Calculated properties

Task: estimate the PBE+D3(BJ) result for v_O[0] (site 2 of 2) in SiO2 (silica) (space group P213) (Si-rich case, periodic cell with 24 atoms) (remark: doubtful: it includes the strain energy of another functional's geometry).
Answer: defect formation energy 0.90 eV

Q: What does r2SCAN+SOC give for Al3As3InSb (space group Cm) (remark: doubtful: it includes the strain energy of another functional's geometry)?
A: The energy of formation is -0.46 eV per atom.

Task: estimate the SevenNet-0 (machine-learned potential) result for a neutral Hf vacancy in rock-salt HfN (space group Fm-3m) (32-atom cell, Hf-rich).
Answer: defect formation energy 1.95 eV

Q: What does DFT-PBEsol give for Pb_Sb in a sheet of NbSbSe4 (doped with 25% lead, biaxially strained in-plane by +3%)?
A: The work function is 5.58 eV.

Task: estimate the PET-OMat-S (machine-learned potential) result for the (0001) CdSc3 surface (space group P63/mmc) (10.4 Å slab).
Answer: surface energy 1.10 J/m²

Q: What does DFT-PBE give for the (100) PtSi2Ti surface (space group Pmn21) (6.0 Å slab)?
A: The density of states within about 0.2 eV of the Fermi level is 0.613 states/eV per atom.

Task: estimate the DFT-PBE result for F_O (site 1 of 2) in HfO8Si2Zr (space group I-4) (1-in-16 replacement).
Answer: calculated widest gap near the Fermi level 4.074 eV and calculated gap between filled and empty levels 0.019 eV

Task: estimate the DFT (LDA) result for AsCl5Mg4 (space group P-62m).
Answer: energy of formation -1.59 eV per atom

Task: estimate the rev-vdW-DF2 result for a 2D slab of orthorhombic germanium monosulfide (1-layer-thick film).
Answer: mean distance to the nearest neighbour 2.415 Å, height between the outermost atoms 2.592 Å, lattice constant a 3.672 Å and lattice constant b 4.328 Å

Task: estimate the r2SCAN+rVV10 result for Cs_i[0] in BiCs (space group P21/c) (Cs-rich case, periodic cell with 32 atoms) (remark: doubtful: it includes the strain energy of another functional's geometry).
Answer: defect formation energy 0.13 eV

Q: What does DFT (r2SCAN) give for v_I[0] in ISbTe2 (space group Pmma) (supercell size: 32 atoms, reference: pure elements) (remark: doubtful)?
A: The defect formation energy is 1.53 eV.

Task: estimate the DFT (LDA) result for the (100) O4SiSn surface (space group Pmn21) (5.9 Å slab).
Answer: electron affinity 6.39 eV

Q: What does DFT (LDA) give for Ga3InSSeTe2 (space group Cm) (remark: doubtful: it includes the strain energy of another functional's geometry)?
A: The energy of formation is -0.38 eV per atom.

Task: estimate the DFT-PBE result for v_Ge[0] (site 3 of 3) in CGe3Si3Sn (space group R3m) (32-site supercell).
Answer: mean outward shift of the defect site's first shell of neighbours -0.076 Å and largest shift of a host atom 0.456 Å

Task: estimate the PW91 result for C_i[0] in C5Si4Sn (space group R3m) (supercell size: 30 atoms, reference: pure elements) (remark: doubtful: it includes the strain energy of another functional's geometry).
Answer: defect formation energy 5.17 eV

Task: estimate the PBEsol+D3(BJ) result for GaP (gallium phosphide).
Answer: volume 19.9 Å³ per atom
Experiment gives GaP (F-43m) a volume of 20.24 Å³/atom (diffraction).

Q: What does DFT (LDA) give for BiSbSeTe2 (space group Pm) (remark: doubtful: it includes the strain energy of another functional's geometry)?
A: The energy of formation is -0.19 eV per atom.

Q: What does DFT-PBEsol give for the (11-20) Li3N-type sodium nitride surface (6.6 Å slab) (remark: doubtful)?
A: The work function is 2.90 eV.

Q: What does r2SCAN+rVV10 give for Sb_Bi in BiLi2Mg (space group P4/mmm) (1-in-8 replacement)?
A: The substitution energy is -0.34 eV.

Q: What does WC give for the (100) surface of HfO2 (hafnium oxide) (space group P42/nmc) (7.2 Å slab) (remark: doubtful: it includes the strain energy of another functional's geometry)?
A: The surface energy is 1.29 J/m².

Task: estimate the DFT-PBEsol result for Ge5HfN8 (space group I-4).
Answer: calculated widest gap near the Fermi level 1.470 eV and calculated gap between filled and empty levels 1.470 eV

Task: estimate the DFT-PBEsol result for B3C3Li (space group Amm2).
Answer: density of states within about 0.4 eV of the Fermi level 0.334 states/eV per atom

Task: estimate the MACE-MPA-0 (machine-learned potential) result for AlBiInSb (space group Pmm2) (remark: doubtful: it includes the strain energy of another functional's geometry).
Answer: energy of mixing from In2SbBi and Al2SbBi in the P4mm structure 63.87 meV/atom

Q: What does DFT-PBE give for the (11-20) WC-type tantalum arsenide surface (6.8 Å slab)?
A: The electron affinity is 4.39 eV.